Calculated properties

| compound | symmetry | system | lab value | functional | remark | result |
|---|---|---|---|---|---|---|
| rhombohedral CaNi2P2O8 | R-3 | neutral V_O defect (3-fold site), 52-atom supercell, referenced to the pure elements | - | DFT (LDA) | doubtful: it includes the strain energy of another functional's geometry | formation energy 4.21 eV |
| orthorhombic NiPdZn10 | Imm2 | - | - | DFT-r2SCAN | - | mean distance from Ni to its 12 nearest neighbours 2.636 Å |
| triclinic BiNbO4 | - | Be_Bi defect (6-fold site), 1 out of 4 | BiNbO4 (P-1): optical gap 3.36 eV (at an unstated temperature, by diffuse reflectance, on a polycrystal) | DFT (LDA) | doubtful: the moment doesn't fit the electron count, so bands are partly filled on this k-mesh | calculated widest gap near the Fermi level 2.150 eV; calculated gap between filled and empty levels 0.000 eV |
| tetragonal Zr2TiGe2 (100) | P4/mbm | 10.4 Å slab | - | DFT (LDA) | - | density of states within about 0.2 eV of the Fermi level 1.212 states/eV per atom |
| tetragonal Sc5In2Al (100) | I4/mmm | 11.1 Å slab | - | DFT-r2SCAN | - | mean distance to the nearest neighbour 3.042 Å; distance between the film's outermost nuclei 9.003 Å; shortest distance between two atoms 2.944 Å |
| RhCu2 | P-3m1 | (0001) surface, 18.8 Å film | - | HSE12s | - | density of states within about 0.2 eV of the Fermi level 0.388 states/eV per atom |
| monoclinic ZnMoO4 | P2/c | Pd_Zn defect, 1 out of 4 | - | DFT-r2SCAN | - | net spin moment of the cell 2 μB; largest spin moment on one atom 1.245 μB |
| tetragonal Ta4CoP | I422 | Te_P defect, 1 out of 4 | - | DFT-HSE06 | doubtful: it includes the strain energy of another functional's geometry | substitution energy 3.44 eV |
| tetragonal KCeSe4 (100) | P4/nbm | 9.4 Å slab | - | EV93 | - | density of states within about 0.2 eV of the Fermi level 0.586 states/eV per atom; spin polarisation near the Fermi level 94.66 %; largest spin moment on one atom 0.941 μB |
| cubic CoAsS | P2_13 | - | CoAsS (cobaltite, Pca21): band gap 0.75 eV (298 K) | DFT-HSE06 | - | calculated widest gap near the Fermi level 1.739 eV; calculated gap between filled and empty levels 1.739 eV |
| tetragonal Zr5NbPt2 | P-4m2 | - | - | DFT (LDA) | - | density of states within about 0.4 eV of the Fermi level 1.006 states/eV per atom |
| tetragonal KGaPo2 (100) | I4/mcm | 8.7 Å slab | - | HSE12 | - | electron affinity 3.48 eV |
| Ta10Nb | - | film, in (001) orientation,, thickness ≈ 7 Å, indexed as {510} in the underlying cubic cell, V substituted for the outermost Ta | - | DFT-r2SCAN | - | work function 3.78 eV |
| Ti4TaRu | C2/m | - | - | MACE-MPA-0 (machine-learned potential) | - | formation energy -0.24 eV per atom |
| Ga4NAs3 | Amm2 | neutral N vacancy, 32-atom cell | - | HSE12s | - | density of states within about 0.4 eV of the Fermi level 0.096 states/eV per atom |
| tetragonal NdCoSi3 (100) | I4mm | 8.1 Å slab | - | DFT-PBEsol | - | work function 4.04 eV |